Formula	Space group	System	Functional	Remark	Result	lab value
Ag2ZrCl6	No. 148	-	HSE06+D3(BJ)	-	formation energy -1.38 eV/atom	-
Hg2ZnS3	No. 164	-	HSE06 hybrid DFT	doubtful: it includes the strain energy of another functional's geometry	formation energy -0.20 eV/atom	-
Hf2NbVN4	No. 2	ordered P-1 structure with 60% unlike-atom pairs	r2SCAN meta-GGA	-	formation energy -1.55 eV/atom	-
MgZnTe2O8	No. 3	lattice fixed to that of MgZnW2O8	HSE06@PBE	-	calculated band gap 2.93 eV	-
In2Al2BP5	Cm	-2.4% biaxial strain in the (010) plane	GFN1-xTB (tight binding)	-	volume 20.5 Å³/atom	-
Co3AuNi4	No. 8	-	EAM (force field)	without LO-TO splitting	highest zone-center phonon 293 cm-1	-
Fe3Ge	Fm-3m	+1% uniaxial strain along [111]	PBEsol+DMFT	-	largest lasting moment of a d shell in the paramagnet 2.354 μB; largest instantaneous moment of a d shell 2.610 μB	-
C5H6N2O5	No. 2	pressurized to 2 GPa	PET-OMAD-S+D3(BJ) (machine-learned potential)	-	volume 8.1 Å³/atom	C5H6N2O5 (P-1) at ambient pressure: volume = 9.51 Å³/atom (298 K, diffraction)
CsKSF6	P312	-	HSE06 hybrid DFT	-	onset of strong absorption (10 per μm) 5.363 eV; reflectance at 589 nm 4.051 %; refractive index at 589 nm 1.504; extinction coefficient at 589 nm 0.000; refractive index at 193 nm 0.891; extinction coefficient at 193 nm 0.004	-
C6H16CoN10O8	No. 2	(001) in-plane biaxial strain of +2.4%	HSE06+D3	-	magnetic moment 0.07 μB/atom	-
Ba4ZnCuF12	No. 12	-	HSE06 hybrid DFT	-	calculated band gap 4.31 eV	-
CrCu5	Cmmm	on the lattice of CrNi5	DFT-LDA	-	density of states within about 0.2 eV of the Fermi level 0.568 states/eV per atom; spin polarisation near the Fermi level 1.14 %; largest spin moment on one atom 2.429 μB	-
Sc6S2OSe6	Imm2	-	HSE06 hybrid DFT	-	longest distance from Sc to its first shell of neighbours 2.600 Å	-
face-centered cubic argon	-	pressurized to 4 GPa	rMGGAC	doubtful	hole mass (harmonic mean over directions) 1.783 m_e	-
Mg2ZnHg3O6	C2/m	-	GW (G₀W₀@PBE)	-	calculated smallest direct gap 2.934 eV	-
Ca3AlO4F	I4/mcm	-	SevenNet-l3i5 (machine-learned potential)	-	volume 12.5 Å³/atom	-
Y6NbO12	No. 148	-	DFT-LDA	-	calculated band gap 0.00 eV	-
NbZr3Se5Te3	No. 156	lattice fixed to that of NbMo3Se5Te3	HSE06+D3(BJ)	-	calculated band gap 0.00 eV	-
BaSiN2O8	No. 12	-	SevenNet-0 (machine-learned potential)	-	bulk modulus 79 GPa	-
In3GaP3Sb	Cm	-	PET-OMAD-S (machine-learned potential)	-	shear modulus (Hill average) 26.35 GPa; Young's modulus (Hill average) 68.75 GPa; Poisson's ratio (Hill average) 0.305; Vickers hardness (empirical estimate) 3.979 GPa; longitudinal speed of sound in a polycrystal 4.320 km/s; transverse speed of sound in a polycrystal 2.290 km/s	-
Nb3Ni2	No. 194	+1.12% shear, axes [11-20] and [0001]	HSEsol	-	density of states within about 0.2 eV of the Fermi level 0.817 states/eV per atom	-
carbon tetrabromide phase II	-	-	HSE06+D3(BJ)	-	calculated smallest direct gap 4.251 eV	-
tungsten (W)	No. 223	+2% strain along the [111] axis, no transverse cell relaxation	r2SCAN meta-GGA	-	energy relative to the unstrained cell 8.871 meV/atom; uniaxial stress, positive in tension 8.540 GPa	-
Cu2CdSiS4	Ama2	-	r²SCAN+SOC	-	density of states within about 0.4 eV of the Fermi level 0.216 states/eV per atom	-
Sc3Au2Al2Zn2	No. 8	-	r2SCAN meta-GGA	-	formation energy -0.65 eV/atom	-
SrCoF6	R-3m	-	r²SCAN+rVV10	-	magnetic moment 0.62 μB/atom	-
Y4Ir7Ge6	Im-3m	-	r²SCAN+SOC	-	density of states within about 0.4 eV of the Fermi level 0.362 states/eV per atom	-
La2NiCuGe2	No. 187	(0001) in-plane biaxial strain of -1%	PBEsol+DMFT	-	largest lasting moment of a d shell in the paramagnet 0.058 μB; largest instantaneous moment of a d shell 1.022 μB; mass enhancement of the quasiparticles 1.104	-
RhAu4	Immm	-	rVV10	doubtful: it includes the strain energy of another functional's geometry	formation energy 0.13 eV/atom	-
Sr2UMgO6	No. 225	-	PBEsol+U	-	volume 13.8 Å³/atom	-
In2Bi3Sb	No. 187	-3% uniaxial deformation along [0001]	r2SCAN meta-GGA	doubtful: the k-mesh, or the interpolation on it, may be too coarse	mean transverse strain 0.503 %	-
Co3Pd2	No. 166	spins antiparallel between neighbouring (11-20) planes	HSE06 hybrid DFT	-	density of states within about 0.4 eV of the Fermi level 0.349 states/eV per atom; largest spin moment on one atom 2.400 μB	-